DFT results

| Formula | Symmetry | Case | Method | Remark | Valence band maximum below the vacuum level [eV] | experimental value |
|---|---|---|---|---|---|---|
| α-tin selenide | Pnma | ultrathin sheet, 4 layers | HSE06@PBE | - | 4.6 | SnSe (orthorhombic (GeS-type, Pnma)): ionisation energy 4.92 eV ((100) face, XPS secondary cut-off) |
| orthorhombic In2NAs(100) surface | Pmn21 | 7.8 Å film | PBE+D3(BJ) | - | 5.1 | - |
| MgTiO3 | C2/m | (001) surface, 12.7 Å film | PBEsol | - | 6.6 | - |
| rhombohedral AlInO3(11-20) surface | R3c | 5.2 Å film | r²SCAN | - | 6.6 | - |
| rhombohedral ordered Mg0.5Zn0.5O(11-20) surface | R3m | 8.2 Å film | HSEsol | - | 6.8 | - |
| cubic sodium hexafluorophosphate(001) surface | Fm-3m | 11.7 Å film | PBE0@PBE | - | 11.6 | - |
| galena (PbS) | Fm-3m | (110) surface, 12.5 Å film | MS2 | - | 4.6 | PbS (Fm-3m): ionisation energy 5 eV (photoemission threshold) |
| zinc blende Si0.5Ge0.5(110) surface | - | 4.0 Å film, hydrogen-capped | HSE06@PBE | - | 5.5 | - |
| Bi2OS2 | - | ultrathin sheet | LAK | - | 5.3 | - |
| Hg2ZnTe3 | Imm2 | (010) surface, 13.8 Å film | HSEsol | - | 5.5 | - |
| trigonal ordered In0.5Ga0.5Se0.5Te0.5 | P3m1 | ultrathin sheet, 3 layers | PBE+D3(BJ) | doubtful | 5.0 | - |
| carbon | - | Ge_C center in a sheet, 1 in 32 | r²SCAN | - | 4.7 | - |